Zr3NbFe4P4 [Pm, no. 6]
functional: DFT (r2SCAN)
volume per atom: 13.5 Å³/atom

Na3Ba2CaSb2Bi [Amm2, no. 38]
functional: hybrid DFT (HSE06)
volume per atom: 33.6 Å³/atom

Sr2Ag2ZrS5 [C2/m, no. 12]
functional: PET-MAD-S 1.6 (machine-learned potential)
volume per atom: 22.6 Å³/atom

Ba4Ir2O9 [P-3m1, no. 164]
functional: DFT (PBEsol)
volume per atom: 15.6 Å³/atom

Ru3Ir [Pmmn]
functional: r2SCAN-L
volume per atom: 13.9 Å³/atom

Ge2Si2C [Imm2]
functional: SevenNet-l3i5 (machine-learned potential)
remark: doubtful: it relaxed to a cell whose proportions differ from the given one's by over 8%
volume per atom: 17.4 Å³/atom

B2 ScZn
functional: SevenNet-l3i5 (machine-learned potential)
volume per atom: 18.8 Å³/atom
lab value: volume 18.80 Å³/atom (diffraction)

plutonium oxide chloride (PuOCl) [P4/nmm, no. 129]
functional: DFT (r2SCAN)
volume per atom: 18.1 Å³/atom
lab value: volume 18.22 Å³/atom (diffraction)

ZrH2S2 [C2/m]
functional: BEEF-vdW
volume per atom: 21.0 Å³/atom

Cs4ZnCdSb2H2 [Pm, no. 6]
functional: PET-OMat-S (machine-learned potential)
volume per atom: 38.9 Å³/atom

CsKPb2Br6 [Amm2]
functional: r2SCAN+D3(BJ)
volume per atom: 35.7 Å³/atom

Ni5Ga2Sb [I4/mmm, no. 139]
functional: r2SCAN+rVV10
volume per atom: 12.2 Å³/atom

GaAl4As4Sb [Cm, no. 8]
functional: hybrid DFT (HSE06)
volume per atom: 24.1 Å³/atom

Cs3RbGe2Cl6Br2 [Amm2]
functional: DFT (PBEsol)
volume per atom: 33.4 Å³/atom

In2AlTe4 [I-42m, no. 121]
functional: DFT (r2SCAN)
remark: doubtful: it relaxed to a cell whose proportions differ from the given one's by over 8%
volume per atom: 36.8 Å³/atom

In8Sn3 [C2/m, no. 12]
functional: MACE-MPA-0 (machine-learned potential)
remark: doubtful: it relaxed to a cell whose proportions differ from the given one's by over 8%
volume per atom: 27.4 Å³/atom